Simulation summary

AlSb grown cation-first on GaSb that is strained by +0.9% / DFT-PBEsol / magnitude of ε_barrier 0.146 %
Mg2PdAg (102) [#123] / r2SCAN+rVV10 / E_surf 1.23 J m-2
CsPt2Zn2 [#139] / r2SCAN+rVV10 / E_form -0.17 eV per atom
B2 PdBe (001) / DFT-PBE / E_vac − EF 4.33 eV
double perovskite Ba2ZnMoO6 / DFT-r2SCAN / magnetization M 0.00 Bohr magnetons per atom
olivine-type LiInGeO4 / DFT-HSE06 / theoretical energy band gap 4.31 eV
Pt2Ga2Pb [P63/mmc] / DFT-r2SCAN / formation energy with respect to competing phases 44 meV per atom
CuGeI3 [#11] / r2SCAN+rVV10 / V/N 31.8 A^3/atom
BaSc2Ga2 [I4/mmm] / DFT-PBE / magnetization M 0.00 Bohr magnetons per atom
delta-AuSn / DFT-PBE / V/N 23.9 A^3/atom [experimental value: volume = 22.35 Å³/atom (diffraction)]
K2SbF5 [Cmcm] / DFT-r2SCAN / V/N 16.9 A^3/atom [experimental value: volume = 17.45 Å³/atom (diffraction)]
Pt2BiSb [#187] / r2SCAN+rVV10 / magnetization M 0.00 Bohr magnetons per atom